DFT results

BaInGeH (space group P3m1, #156)
functional: DFT-r2SCAN
calculated electronic band gap: 0.57 eV

gray As (space group R-3m), -1% uniaxial strain along [11-20]
functional: r2SCAN+rVV10
cell volume per atom: 21.8 Å3/atom
experimental value: unstrained As (R-3m): volume 21.33 Å³/atom (78 K, diffraction)

Y₃PtGa₃Si₂ (space group P6̄2m, #189)
functional: SevenNet-0 (machine-learned potential)
remark: without LO-TO splitting
highest phonon wavenumber at q = 0 (without LO–TO splitting): 236 cm⁻¹

ordered Sr₀.₇₅Ca₀.₂₅Sb₂ (space group Cm, #8)
functional: PET-OMat-S (machine-learned potential)
formation energy per atom: -0.65 eV per atom

Nb₂IrCo₅ (space group Amm2, #38)
functional: r2SCAN+rVV10
formation energy per atom: -0.12 eV per atom

SrCaHf₃O₈ (space group Cm, #8)
functional: vdW-DF-cx
conduction-band effective mass: 1.10 m_0

Co₃CuAl₄ (space group P4/mmm, #123)
functional: optPBE-vdW
lowest Γ-point phonon frequency excluding acoustic modes (imaginary reported as negative): 108.2 cm⁻¹

Ge₅Si (space group P3m1, #156), +1.6% uniaxial strain along [0001]
functional: r2SCAN0
remark: doubtful: the run may have ended in a false, metastable or unconverged electronic or spin state
calculated min. direct gap: 1.886 eV

AsOF (space group Cc, #9)
functional: SevenNet-0+D3(BJ) (machine-learned potential)
cell volume per atom: 16.1 Å3/atom

InCu (space group P6₃/mmc, #194), at 20 GPa
functional: DFT-HSE06
lowest Γ-point phonon frequency excluding acoustic modes (imaginary reported as negative): 138.0 cm⁻¹

GaAl₂As₃ (space group P3m1, #156), +1% biaxial strain in the (10-10) plane
functional: DFT (LDA)
calculated electronic band gap: 0.95 eV

BaGeF6 (space group R-3)
functional: DFT-HSE06
calculated electronic band gap: 8.69 eV

ordered Cs₀.₅K₀.₅AgO₂ (space group C2, #5), -1% biaxial strain in the (001) plane
functional: SCAN+rVV10
cell volume per atom: 21.7 Å3/atom

CdZn₂STe₂ (space group I4̄m2, #119)
functional: DFT-PBEsol
formation energy per atom: -0.46 eV per atom

HgGaAlTe₄ (space group I4̄, #82)
functional: DFT-PBEsol
remark: doubtful
εs: 14.2

Ca₃EuSn₈ (space group P3̄m1, #164)
functional: PBEsol+SOC
net magnetization: 0.58 μB per atom

Ga₃TeSe₂ (space group Cm, #8), +1% biaxial strain in the (001) plane, other dimensions held
functional: r2SCAN+D3(BJ)
calculated electronic band gap: 1.16 eV

ordered HgS₀.₂Se₀.₂Te₀.₆ (space group R3m, #160), +1% uniaxial strain along [0001]
functional: DFT-PBEsol
lowest Γ-point phonon frequency excluding acoustic modes (imaginary reported as negative): 14.97 cm⁻¹

TiFeCoSi (space group F4̄3m, #216)
functional: LAK
net magnetization: 0.25 μB per atom
experimental value: saturation moment per atom 0.3108 μB (magnetometry)

YAg5 (space group F-43m)
functional: DFT-HSE06
remark: without LO-TO splitting
highest phonon wavenumber at q = 0 (without LO–TO splitting): 241 cm⁻¹

Ga₃SbAs₂ (space group I4̄m2, #119)
functional: DFT-PBEsol
remark: doubtful: two programs disagree under PBEsol
κL along the c axis at 300 K: 16.09 W/(m·K)

ZrPtGe (space group F-43m)
functional: DFT (LDA)
conduction-band effective mass: 1.10 m_0

MnAl₂S₂Se₂ (space group P1, #1)
functional: DFT-HSE06
cell volume per atom: 23.8 Å3/atom

SrEuIr₄Ge₄ (space group Cmmm, #65)
functional: DFT-PBEsol
ρ: 11.84 g/cm^3
average nearest-neighbour interatomic distance: 2.608 Å
cell parameter a: 5.880 Å
lattice constant b: 10.54 Å
c lattice constant: 5.881 Å
average distance from the Eu site to its 16 nearest neighbors: 3.290 Å

W₂Ru₂CN (space group Pm, #6)
functional: HISS
DOS near EF (about ±0.2 eV): 0.271 states/eV per atom

Cs₂Pd₂PtSe₄ (space group Fmmm, #69), +0.75% biaxial strain in the (010) plane
functional: DFT-PBEsol
lowest Γ-point phonon frequency excluding acoustic modes (imaginary reported as negative): 43.62 cm⁻¹

Ce₂BiO₂ (space group I4/mmm, #139)
functional: DFT-PBEsol
remark: without LO-TO splitting
highest phonon wavenumber at q = 0 (without LO–TO splitting): 421 cm⁻¹

K₂Tl₃InCl₆ (space group C2, #5)
functional: DFT-HSE06
formation energy per atom: -1.37 eV per atom

Hf2ZrNbN4 (space group P4mm)
functional: PET-OMat-S (machine-learned potential)
modulus of rigidity (Hill average): 128.0 GPa
E_Hill: 328.9 GPa
stiffness matrix element C11: 424.9 GPa
stiffness matrix element C12: 232.5 GPa
stiffness matrix element C13: 110.7 GPa
stiffness matrix element C33: 536.5 GPa

La₂CuBiS₅ (space group Ima2, #46)
functional: DFT-r2SCAN
remark: without LO-TO splitting
highest phonon wavenumber at q = 0 (without LO–TO splitting): 354 cm⁻¹

Ti₂VBi (space group P4/mmm, #123)
functional: DFT-HSE06
cell volume per atom: 17.5 Å3/atom

VNi₂Sn (space group Fm3̄m, #225), on the lattice of NbNi2Sn
functional: PET-OMat-S (machine-learned potential)
remark: without LO-TO splitting
highest phonon wavenumber at q = 0 (without LO–TO splitting): 171 cm⁻¹